{"compound": "In2NAs", "space_group": "P-4m2", "system": "biaxially strained by -2.4% in the (001) plane", "method": "PET-OMAD-S (machine-learned potential)", "atomic volume [Å^3/atom]": 20.9}
{"compound": "rock salt SrO", "space_group": "Fm-3m", "method": "r²SCAN+D3(BJ)-ATM", "atomic volume [Å^3/atom]": 17.0, "experiment": "volume = 17.01 Å³/atom (diffraction)"}
{"compound": "Hf2ZrRu3Fe3Si3", "space_group": "Imm2", "method": "r²SCAN+rVV10", "atomic volume [Å^3/atom]": 13.6}
{"compound": "Au4MnTi", "space_group": "C2/m", "method": "optPBE-vdW", "atomic volume [Å^3/atom]": 17.3}
{"compound": "Al4Y5La", "space_group": "P4/mmm", "method": "PBEsol", "atomic volume [Å^3/atom]": 24.7}
{"compound": "ordered GeS0.5Se1.5", "space_group": "Cm", "system": "biaxially strained by -3.6% in the (001) plane", "method": "HSE06+D3(BJ)", "atomic volume [Å^3/atom]": 25.2}
{"compound": "ordered Cd0.25Mg0.75O", "space_group": "Cmmm", "method": "vdW-DF-cx", "atomic volume [Å^3/atom]": 10.7}
{"compound": "Mg6SeSTe4", "space_group": "C2/m", "method": "r²SCAN+rVV10", "atomic volume [Å^3/atom]": 23.6}